Simulation summary

LDA predicts that a neutral v_{C} center in Ge5C (P3m1) (24-atom supercell, C-rich conditions) (remark: doubtful: it includes the strain energy of another functional's geometry) has a defect formation energy of -2.12 eV. PBE predicts that the (010) surface of SrTaNO2 (Pmc21) (17.2 Å film) has a calculated band gap of 1.60 eV. Experiment gives bulk SrTaNO2 (alloy, I4/mcm) a band gap of 2.11 eV. PBE0@PBE gives the (110) rock salt AlN surface (t_film = 17.2 Å) a calculated band gap of 3.19 eV. Experimentally, bulk AlN (hexagonal) has a band gap of 6.2 eV (300 K, direct). r²SCAN predicts that a neutral v_{O} center (site 4 of 10) in lutetium aluminum niobium oxide Lu4AlNbO10 (Cc) (supercell size: 32 atoms, reference: pure elements) has a defect formation energy of 6.49 eV. r²SCAN gives the (010) GeCSi6 surface (Cm) (t_film = 5.5 Å) a mean distance to the nearest neighbour of 2.098 Å, a distance between the film's outermost nuclei of 4.531 Å and a shortest distance between two atoms of 1.781 Å. r2SCAN+D4 gives a two-dimensional (2D) nanosheet of Sb2Se3 (Pnma) (number of layers: 1) a calculated band gap of 1.04 eV. In the lab, bulk Sb2Se3 (orthorhombic, Pnma) shows a band gap of 1.2 eV (0 K, approximate). HSE06 predicts that a (010)-oriented surface of cadmium zinc oxide CdZnO2 (Cm) (t_film = 6.8 Å) has a calculated band gap of 2.28 eV. PBEsol gives the (100) surface of WTiSi2 (Imm2) (6.2 Å film) a density of states within about 0.2 eV of the Fermi level of 0.623 states/eV per atom. MACE-MPA-0 (machine-learned potential) gives TiP-type HfAs a volume of 20.0 Å³/atom. HSE06@PBE gives the (010) AlGa2PAs2 surface (Imm2) (t_film = 6.0 Å) an electron affinity of 4.72 eV. PET-OMat-S (machine-learned potential) predicts that Ga5As4Sb (Imm2) has a volume of 25.0 Å³/atom. PBE predicts that the (111) Ta surface (Im-3m) (t_film = 4.7 Å) has a work function of 3.71 eV. Measurements on it find a work function of 4 eV (single crystal, (111) face, linear temperature fit extrapolated to 0 K, thermionic emission). LDA+U predicts that the barium manganese cobalt oxide Ba2MnCoO6 (P-3m1) has a density of states within about 0.4 eV of the Fermi level of 0.416 states/eV per atom, a spin polarisation near the Fermi level of -60.14 % and a largest spin moment on one atom of 2.931 μB. revPBE gives a (0001) film of AuAg3 (about 7 Å thick, with Pt for the outermost Ag) a calculated band gap of 0.00 eV. LDA predicts that a two-dimensional (2D) nanosheet of SnZrSTe3 (remark: doubtful) has a work function of 5.31 eV. RPBE gives a two-dimensional (2D) nanosheet of 2H-PbI2 (2-layer slab) a calculated band gap of 2.61 eV. In experiments on bulk PbI2 (hexagonal, P-3m1), the band gap is 2.57 eV.